formula	space group	system	functional	remark	result	lab value
Hf	Im-3m	at 2 GPa	PBE	-	near-Fermi-level density of states (DOS, window half-width ≈ 0.2 eV) 1.863 states/eV per atom; mean carrier speed at the Fermi energy 4.014 10⁵ m/s; second-order elastic constant C11 79.65 GPa; second-order elastic constant C12 121.9 GPa; second-order elastic constant C44 53.42 GPa	-
Co3Fe4Ni	P4/mmm, #123	-	revPBE	-	near-Fermi-level density of states (DOS, window half-width ≈ 0.2 eV) 0.981 states/eV per atom; spin polarization near the Fermi level -68.60 %; maximum site-projected spin moment 2.811 μB	-
ErPbZn	F-43m, #216	+3% biaxial strain in the (001) plane, other dimensions held	PBEsol	not the ground state	near-Fermi-level density of states (DOS, window half-width ≈ 0.2 eV) 2.432 states/eV per atom; mean carrier speed at the Fermi energy 0.833 10⁵ m/s; spin polarization near the Fermi level -87.88 %; maximum site-projected spin moment 2.343 μB; strain energy 13.84 meV per atom; avg. in-plane stress (+ = tension) 2.940 GPa	-
BaLi2RbSe4	I4mm, #107	-	LDA	doubtful	near-Fermi-level density of states (DOS, window half-width ≈ 0.2 eV) 0.244 states/eV per atom	-
AgCo4Fe2Si	R-3m, #166	-	PBEsol	-	near-Fermi-level density of states (DOS, window half-width ≈ 0.2 eV) 0.438 states/eV per atom; spin polarization near the Fermi level 0.31 %; maximum site-projected spin moment 2.651 μB	-
PtRu2	P-3m1, #164	on the lattice of Ru2Co	PBE	-	near-Fermi-level density of states (DOS, window half-width ≈ 0.2 eV) 0.915 states/eV per atom; mean carrier speed at the Fermi energy 5.679 10⁵ m/s; polarization-averaged intraband plasma energy 8.563 eV; ab-plane unscreened plasma frequency 9.419 eV; directionally averaged resistivity–mean free path product 4.444 10⁻¹⁶ Ω m²; (ρλ)_ab 3.627 10⁻¹⁶ Ω m²	-
Al2Ti	Cmmm, #65	-	WC	-	near-Fermi-level density of states (DOS, window half-width ≈ 0.2 eV) 0.449 states/eV per atom	-
N3Nb2V	P-3m1, #164	-	PBE	-	near-Fermi-level density of states (DOS, window half-width ≈ 0.2 eV) 0.603 states/eV per atom	-
δ-NNb	-	-	PBE	-	near-Fermi-level density of states (DOS, window half-width ≈ 0.2 eV) 0.501 states/eV per atom; VRH shear modulus G 124.5 GPa; VRH-averaged elastic modulus E 329.3 GPa; second-order elastic constant C11 644.9 GPa; second-order elastic constant C12 141.5 GPa; second-order elastic constant C44 74.42 GPa	shear modulus 165 GPa (Voigt average of elastic constants measured by neutron scattering), Young's modulus 400 GPa (sound velocity), C11 608 GPa (295 K, neutron scattering), C12 134 GPa (295 K, neutron scattering), C44 117 GPa (295 K, neutron scattering)
Hf2Se6V	-	two-dimensional (2D) nanosheet, -2.4% biaxial strain in its plane	PBEsol	-	near-Fermi-level density of states (DOS, window half-width ≈ 0.2 eV) 0.495 states/eV per atom; spin polarization near the Fermi level 60.71 %; maximum site-projected spin moment 1.001 μB; strain energy 11.31 meV per atom; average in-plane stress (tensile positive) -2.036 N/m	-
BaNbO6SrZr	F-43m, #216	+1.6% biaxial strain in the (110) plane, other dimensions held	PBEsol	-	near-Fermi-level density of states (DOS, window half-width ≈ 0.2 eV) 0.213 states/eV per atom; strain energy 8.219 meV per atom; avg. in-plane stress (+ = tension) 5.977 GPa	-
Ag3Cu3Sn2	Pmm2, #25	+0.75% biaxial strain in the (001) plane	revPBE+D3(BJ)	-	near-Fermi-level density of states (DOS, window half-width ≈ 0.2 eV) 0.255 states/eV per atom	-
Ca	P6_3/mmc, #194	-	revTPSS	-	near-Fermi-level density of states (DOS, window half-width ≈ 0.2 eV) 1.284 states/eV per atom; mean carrier speed at the Fermi energy 3.152 10⁵ m/s	-
AlCSc3	Pm-3m, #221	on the lattice of Ti3AlC	LDA	doubtful	near-Fermi-level density of states (DOS, window half-width ≈ 0.2 eV) 0.286 states/eV per atom	-
NiAs-type MoN	P63/mmc	-	PBE	-	near-Fermi-level density of states (DOS, window half-width ≈ 0.2 eV) 0.485 states/eV per atom; mean carrier speed at the Fermi energy 6.714 10⁵ m/s	-
Ag2Na3	P4/mmm, #123	at 2 GPa	PBEsol	-	near-Fermi-level density of states (DOS, window half-width ≈ 0.2 eV) 0.272 states/eV per atom	-
CCrP	R-3m, #166	-	rev-vdW-DF2	-	near-Fermi-level density of states (DOS, window half-width ≈ 0.2 eV) 0.665 states/eV per atom	-
Ga6NbV	C2/m, #12	+6.75% shear strain between [100] and [010]	LDA	-	near-Fermi-level density of states (DOS, window half-width ≈ 0.2 eV) 0.227 states/eV per atom; strain energy 19.73 meV per atom; shear component of the stress tensor 6.442 GPa	-
ordered LiFeP0.5As0.5	P4mm, #99	-0.75% uniaxial strain along [001]	PBE	-	near-Fermi-level density of states (DOS, window half-width ≈ 0.2 eV) 0.564 states/eV per atom	-
NbCo2Al	P4/mmm	-	r2SCAN	-	near-Fermi-level density of states (DOS, window half-width ≈ 0.2 eV) 0.689 states/eV per atom; mean carrier speed at the Fermi energy 4.050 10⁵ m/s	-
trigonal BaSi2	P-3m1	at 1 GPa	revPBE	-	near-Fermi-level density of states (DOS, window half-width ≈ 0.2 eV) 0.386 states/eV per atom	-
CsCl-type CaPd	Pm-3m	-	PBE	-	near-Fermi-level density of states (DOS, window half-width ≈ 0.2 eV) 0.390 states/eV per atom; VRH shear modulus G 20.77 GPa; VRH-averaged elastic modulus E 55.38 GPa; second-order elastic constant C11 74.72 GPa; second-order elastic constant C12 45.47 GPa; second-order elastic constant C44 26.28 GPa	-
B3InN4	Imm2, #44	at 3 GPa	LAK	-	near-Fermi-level density of states (DOS, window half-width ≈ 0.2 eV) 0.034 states/eV per atom	-
CoNi2Cu	P4mm	-1% biaxial strain in the (001) plane	LDA	-	near-Fermi-level density of states (DOS, window half-width ≈ 0.2 eV) 1.149 states/eV per atom; mean carrier speed at the Fermi energy 2.506 10⁵ m/s; spin polarization near the Fermi level -62.76 %; maximum site-projected spin moment 1.628 μB	-
layered LiO2Ti	R-3m, #166	-	WC	-	near-Fermi-level density of states (DOS, window half-width ≈ 0.2 eV) 0.397 states/eV per atom; mean carrier speed at the Fermi energy 3.859 10⁵ m/s	-
BNi	P6_3/mmc, #194	on the lattice of RhB	LAK	-	near-Fermi-level density of states (DOS, window half-width ≈ 0.2 eV) 0.588 states/eV per atom; mean carrier speed at the Fermi energy 4.247 10⁵ m/s; maximum site-projected spin moment 0.000 μB	-
Fe2Mn	Fmmm, #69	+3% shear strain between [001] and [100]	PBE	-	near-Fermi-level density of states (DOS, window half-width ≈ 0.2 eV) 1.169 states/eV per atom; mean carrier speed at the Fermi energy 2.958 10⁵ m/s; spin polarization near the Fermi level 48.79 %; maximum site-projected spin moment 2.148 μB; strain energy 4.446 meV per atom; shear component of the stress tensor 4.173 GPa	-
Co3Cu3Fe2	P4mm, #99	+3.6% biaxial strain in the (001) plane	LDA	-	near-Fermi-level density of states (DOS, window half-width ≈ 0.2 eV) 0.803 states/eV per atom; spin polarization near the Fermi level -57.58 %; maximum site-projected spin moment 2.752 μB	-
Na2TaBiO6	P4/mmm	+2% uniaxial strain along [100]	r2SCAN	doubtful	near-Fermi-level density of states (DOS, window half-width ≈ 0.2 eV) 0.118 states/eV per atom	-
Al3Ir	P-6m2, #187	-	WC	-	near-Fermi-level density of states (DOS, window half-width ≈ 0.2 eV) 0.400 states/eV per atom	-
Ge2NiSi2Ti	F222, #22	-	PBE	-	near-Fermi-level density of states (DOS, window half-width ≈ 0.2 eV) 0.610 states/eV per atom	-
CdLiPtSn	F-43m, #216	-	WC	-	near-Fermi-level density of states (DOS, window half-width ≈ 0.2 eV) 0.244 states/eV per atom; mean carrier speed at the Fermi energy 10.49 10⁵ m/s	-